DFT results

In experiments on CrKSe2 (R-3m), the saturation moment per atom is 0.6825 μB (in a saturating field, 2 K, vibrating-sample magnetometry).
Q: What does DFT-r2SCAN give for rhombohedral CrKSe2 (space group R3m) (remark: the magnetic order is undecided)?
A: The maximum atomic magnetic moment μ_max is 3.00 μB, the spontaneous magnetization is 0.37 T and the energy by which FM order is favored over the best competing order is 0.0 meV per magnetic atom.

Q: What does r2SCAN+rVV10 give for monoclinic CrScN2 (space group C2/c)?
A: The maximum atomic magnetic moment μ_max is 2.32 μB, the spontaneous magnetization is 0.00 T and the energy by which FM order is favored over the best competing order is -137 meV per magnetic atom.

Task: estimate the DFT-r2SCAN result for triclinic Pd3K2F12 (space group P-1).
Answer: maximum atomic magnetic moment μ_max 1.35 μB, spontaneous magnetization 0.00 T and energy by which FM order is favored over the best competing order -6.3 meV per magnetic atom

Q: What does r2SCAN+U+rVV10 give for inverse trirutile MoCr2O6?
A: The maximum atomic magnetic moment μ_max is 2.35 μB, the spontaneous magnetization is 0.00 T and the energy by which FM order is favored over the best competing order is -9 meV per magnetic atom.